Calculated properties

With AM05, we obtain for hafnium orthosilicate (HfSiO₄) in P4̄m2, No. 115 a calculated energy band gap of 2.03 eV. As measured, HfSiO4 (amorphous) has a band gap of 6.0 eV. Calculations on ZnCd₂Hg₃S₃Te₃ in Cm, No. 8 (biaxially strained by +0.5% in the (001) plane) with DFT-PBEsol yield a calculated energy band gap of 0.00 eV. Calculations on thiogallate-type cadmium aluminum selenide (biaxially strained by +1.6% in the (001) plane) with PBE0@PBE yield a calculated energy band gap of 3.63 eV. In the lab, unstrained CdAl2Se4 (I-4) shows a band gap of 3.08 eV (13 K, optical energy gap). Calculations on WMoS₃Se in P3m1, No. 156 (biaxially strained by +1% in the (0001) plane) with DFT-PBE yield a calculated energy band gap of 0.73 eV. Calculations on ZrPdPb₂ in P4/nmm, No. 129 with LAK yield a calculated energy band gap of 0.00 eV. With LAK, we obtain for NiCu₄ in C2/m, No. 12 (ε_biax = +3% in the (001) plane, all other strains zero) a calculated energy band gap of 0.00 eV. In experiments on unstrained Cu0.8Ni0.2 (alloy), the band gap is 0 eV (metallic, no gap). Calculations on AgCu₇O₄ in C2/m, No. 12 with PBE0 yield a calculated energy band gap of 2.60 eV. With GW (G0W0@PBE), we obtain for orthorhombic perovskite barium titanium oxide a calculated energy band gap of 3.94 eV. As measured, BaTiO3 (P4mm) has a band gap of 3.1 eV (bulk).